compound & space group & case & method & remark & heat of formation [eV per atom] & lab value \\
\hline
ordered Zr₀.₅Ti₀.₅Te & P6̄m2 & superlattice with a 3 + 3 repeat & PET-MAD-S 1.6 (machine-learned potential) & - & -0.88 & - \\
SrCuO₂ & Cmcm & - & r²SCAN & - & -1.92 & - \\
USb₂O₆ & C2/m & - & MACE-MPA-0+D3(BJ) (machine-learned potential) & - & -2.31 & - \\
ordered Hf₀.₅Zr₀.₅NiGe₂ & P4mm & - & LDA & doubtful: it includes the strain energy of another functional's geometry & -0.63 & - \\
YGa₂ & C2/m & - & vdW-DF-cx & doubtful: it includes the strain energy of another functional's geometry & -0.59 & YGa2 (P6/mmm): formation enthalpy = -204.3 kJ/mol (powder, high-temperature direct synthesis calorimetry) \\
SrCdBiH & P4/nmm & - & r²SCAN & - & -0.57 & - \\
BaCa₂Zn₂In₂ & R3̄m & - & rev-vdW-DF2 & doubtful: it includes the strain energy of another functional's geometry & -0.36 & - \\
PdPtB & P2/m & superlattice with a 2 + 2 repeat & GGA-PBEsol & - & -0.28 & - \\